DFT results

Calculations on SnMoSe₂S₂ (#6) with revPBE (remark: doubtful: it includes the strain energy of another functional's geometry) yield a mixing energy relative to SnMoSe₄ and SnMoS₄ in the P21/m structure of 2.217 meV atom⁻¹. Calculations on hafnium titanium vanadium oxide (HfTi₂VO₈) (#2) with r²SCAN yield a largest local spin magnetic moment μ_spin of 0.966 μB. With GGA-PBEsol, we obtain for Pb3Sn3S3TeSe2 (Cm) a theoretical density of 7.046 g/cm³, a mean nearest-neighbour distance of 2.897 Å, a unit cell dimension a of 7.321 Å, a b lattice parameter of 12.70 Å, a c of 7.320 Å and a β (conventional cell) of 109.7 °. Calculations on a (10-10)-oriented surface of cobalt nickel silicide (CoNiSi₄) (#166) (6.5 Å film) with GGA-PBEsol yield a surface energy γ of 2.04 J/m^2. Calculations on Rh2Sn (Pnma) with PET-OMAD-S (machine-learned potential) yield a V/N of 15.4 Å3/atom. Experiment gives it a volume of 15.94 Å³/atom (diffraction). Calculations on a rock-salt germanium carbide(001) slab (10.9 Å film) with MACE-MPA-0 (machine-learned potential) yield a surface energy γ of 0.44 J/m^2. Calculations on ordered Ga₁.₅Al₀.₅AsBi (#8) with GGA-PBE (remark: without LO-TO splitting) yield a highest optical phonon frequency at Γ of 321 cm-1. With GGA-PBE, we obtain for a CaF2-type nickel disilicide(110) slab (7.6 Å film) a D(E) averaged from about 0.2 eV below to about 0.2 eV above EF of 0.267 states/eV per atom. With r2SCAN+D4, we obtain for a LaOBiTe₂(110) slab (#129) (8.5 Å film) an electron affinity χ of 3.95 eV. With optB86b-vdW, we obtain for As substituting for Se (next to 3 Ta) in TaMoSe4 (P-6m2) (1 in 16) a D(E) averaged from about 0.4 eV below to about 0.4 eV above EF of 0.385 states/eV per atom. With GGA-PBE, we obtain for Te substituting for Sb in Ga4PAs2Sb (R3m) (1 in 4) (remark: doubtful: it includes the strain energy of another functional's geometry) a substitution energy of -0.04 eV. With GGA-PBE, we obtain for a neutral lanthanum vacancy defect (VLa) in intermetallic LaIrIn₅ (#123) (28-atom cell, from the pure elements) an energy of formation of 2.84 eV. Calculations on a zinc-for-germanium substitution (Zn(Ge)) in TiVSiGe (#6) (under -0.8% of biaxial strain in the (010) plane (on the ordered crystal's own axes), 1 in 6) with r²SCAN yield a D(E) averaged from about 0.4 eV below to about 0.4 eV above EF of 0.612 states/eV per atom. With GGA-PBE, we obtain for an arsenic-for-silicon substitution (AsSi) (next to 5 Co and 3 Fe) in iron cobalt silicide (Fe₃Co₃Si₂) (#160) (25% As) (remark: doubtful) a D(E) averaged from about 0.4 eV below to about 0.4 eV above EF of 0.568 states/eV per atom and a spin polarisation of the electronic states near the Fermi level of -21.60 %. With DFT-LDA, we obtain for a (100)-oriented surface of yttrium scandium nitride (Y₂Sc₃N₅) (#12) (19.0 Å film) a VBM depth below vacuum of 2.93 eV. With GGA-PBEsol, we obtain for a magnesium(0001) slab (#166) (5.2 Å film) a computed Eg of 0.00 eV. Measurements on bulk Mg (hex, P63/mmc) find a band gap of 0 eV (a metal, no gap). With GGA-PBE, we obtain for P substituting for C (3-fold site) in TiAl3C3 (P63/mmc) (1 in 18) a D(E) averaged from about 0.4 eV below to about 0.4 eV above EF of 0.240 states/eV per atom. With GGA-PBEsol, we obtain for a silicon-for-gallium substitution (SiGa) (site 1 of 2) in gallium aluminum antimonide (GaAl₂Sb₃) (#156) (1 in 6) (remark: doubtful) a total magnetic moment per cell of 0.324 μB and a largest local spin magnetic moment μ_spin of 0.027 μB. Calculations on a two-dimensional crystal of SnGe₂Si₃P₆ with GGA-PBEsol yield an electron affinity χ of 4.16 eV. Calculations on a gold-for-iron substitution (AuFe) in iron indium sulfide (#141) (1 in 4) with PET-OMat-S (machine-learned potential) yield a substitution energy of 0.49 eV. Calculations on intermetallic BaAl₄ (#139) with GGA-PBEsol yield a D(E) averaged from about 0.4 eV below to about 0.4 eV above EF of 0.289 states/eV per atom. With PET-OMAD-S+D3(BJ) (machine-learned potential), we obtain for ordered Mg₂.₅Zn₀.₅Al₂N₄ (#1) a V/N of 10.5 Å3/atom. With PET-OMat-S (machine-learned potential), we obtain for Cu₂AlBSe₄ (#82) an arithmetic mean of the Voigt and Reuss shear moduli of 36.09 GPa, a Young's modulus (Voigt–Reuss–Hill average) of 93.15 GPa, a highest Γ-point phonon frequency of the simulation cell of 524.3 cm-1, a mixing energy relative to CuBSe₂ and CuAlSe₂ in the I-42d structure of 14.76 meV atom⁻¹, a Poisson's ratio (Voigt–Reuss–Hill average) of 0.290 and a longitudinal acoustic velocity (polycrystalline average) of 4.909 km s⁻¹. Calculations on platinum palladium silicide (PtPdSi) (#38) with GGA-PBEsol yield a D(E) averaged from about 0.4 eV below to about 0.4 eV above EF of 0.202 states/eV per atom. Calculations on an AlBNP(11-20) slab (#156) (6.3 Å film) with HSE06@PBE yield a computed Eg of 2.75 eV. Calculations on a bismuth selenide(100) slab (#62) (11.6 Å film) with PBEsol+D3 (remark: doubtful: it includes the strain energy of another functional's geometry) yield a surface energy γ of 0.37 J/m^2. Calculations on the (11-20) surface of GeSi3 (R3m) (7.8 Å film, hydrogen-capped) with r²SCAN yield a computed Eg of 1.42 eV. Calculations on a neutral zirconium vacancy defect (VZr) in zirconia (#60) (24-atom cell) with GGA-PBE yield a total magnetic moment per cell of 4 μB and a largest local spin magnetic moment μ_spin of 0.664 μB. With GGA-PBE, we obtain for Pb4Sn2SeSTe4 (Cm) (remark: doubtful) a hole effective mass (harmonic mean over directions) of 0.175 m_e. With LAK, we obtain for a Zn dopant on a B site in calcite LuBO₃ (25% Zn) a largest local spin magnetic moment μ_spin of 0.280 μB. Calculations on a cobalt(001) slab (#225) (15.6 Å film) with GGA-PBEsol yield a vacuum work function of 4.80 eV. Experiment gives Co (fcc, Fm-3m) a work function of 5 eV. Calculations on Ge substituting for Si in YRu2Si2 (I4/mmm) (1 in 10) with GGA-PBEsol yield a substitution energy of 0.64 eV.